Al2TeS (P4/mmm); PET-OMat-S (machine-learned potential); average volume per atom: 21.8 Å³ per atom
C28H32CdO9 (C2), at a pressure of 3 GPa; r2SCAN+D3(BJ); average volume per atom: 7.9 Å³ per atom; vs measured: C28H32CdO9 (C2) at ambient pressure: volume 9.73 Å³/atom (295 K, diffraction)
α-CdSO4 (Pmn21); DFT (PBEsol) (remark: without LO-TO splitting); highest optical phonon frequency at Γ: 1090 cm⁻¹
CrW3C2N2 (P3m1); r2SCAN meta-GGA; N(E) within ~0.2 eV of E_F: 0.328 states/eV per atom; arithmetic mean of the Voigt and Reuss shear moduli: 263.2 GPa; VRH Young's modulus: 642.6 GPa; C11: 694.0 GPa; C12: 186.7 GPa; C13: 215.3 GPa
NiCrSb2 (P63/mmc); r2SCAN meta-GGA (remark: not the ground state); C13: 53.79 GPa; C33: 122.9 GPa; C44: 39.61 GPa; highest spin moment of any atom: 3.800 Bohr magnetons; Voigt-Reuss-Hill Poisson ratio ν_VRH: 0.293; longitudinal sound velocity v_l (polycrystalline): 3.941 km s⁻¹
Nb2CoIrSi2 (P-4m2); HLE17 (remark: doubtful); effective mass of electrons: 0.18 mₑ
PbBi2S4 (R-3m), -3% biaxial (0001) strain at constant perpendicular cell length; rev-vdW-DF2; ΔE vs. the undeformed cell: 18.86 meV per atom; avg. in-plane stress (+ = tension): -3.997 GPa
K2TaNbO6 (Cm), +2% strain along [001], no Poisson relaxation; DD-r2SCANH; calculated E_g: 4.19 eV; vs measured: unstrained KTa0.5Nb0.5O3 (alloy): band gap 3.6 eV
Ni3Cd4 (R-3m); r2SCAN meta-GGA; calculated E_g: 0.00 eV
Fe3Co2Mn (P-3m1); revTPSS; magnetic moment: 2.36 μ_B/atom
C2H3N (Cmc21), at a pressure of 3 GPa; mBEEF (remark: doubtful); hole effective mass (harmonic mean over directions): 1.587 mₑ
Mg2AlSi2 (Immm); HSE06 hybrid DFT; average volume per atom: 18.0 Å³ per atom